DFT results

## MnK₃O₃ (P2₁/c, monoclinic)
r²SCAN+U results
volume: 18.1 Å³/atom
measured: volume 18.13 Å³/atom (diffraction)

## SrCl₂O₈ (C2/c, monoclinic)
r²SCAN+rVV10 results
volume: 12.3 Å³/atom
measured: SrCl2O8 (Pbca): volume 14.79 Å³/atom (298 K, diffraction)

## TiSrNa₂O₄ (I4̄, tetragonal)
r²SCANh results
volume: 16.3 Å³/atom

## RbAl2F7 (P4/mmm)
r2SCAN results
volume: 13.0 Å³/atom

## InCsI₂ (R3̄m, rhombohedral)
r²SCAN+rVV10 results
volume: 48.4 Å³/atom

## WTiBaN₄ (I4̄, tetragonal)
HSE06 results
volume: 19.0 Å³/atom

## LaP5 (P21/m)
r2SCAN results
volume: 22.1 Å³/atom

## NaGeH₃ (Pnma, orthorhombic)
r2SCAN results
volume: 13.1 Å³/atom

## Pd2In (Pnma)
r2SCAN results
volume: 16.5 Å³/atom

## Y4N2SeS2 (C2/m)
r2SCAN results
volume: 21.9 Å³/atom

## TlK (P6₃/mmc, hexagonal)
r2SCAN results
volume: 39.1 Å³/atom

## TlTeS2 (C2/m)
PBE results
volume: 27.3 Å³/atom

## NaCs₂I (R3̄m, rhombohedral)
PBE results
volume: 71.1 Å³/atom

## SrNaAs (F4̄3m, cubic)
r²SCAN+rVV10 results
volume: 30.7 Å³/atom
measured: SrNaAs (P-62m): volume 27.04 Å³/atom (diffraction)

## Li2FeVO4 (Pm)
r2SCAN results
volume: 10.9 Å³/atom

## Fe₄ScYB₄ (P4/mmm, tetragonal)
r2SCAN results
volume: 11.2 Å³/atom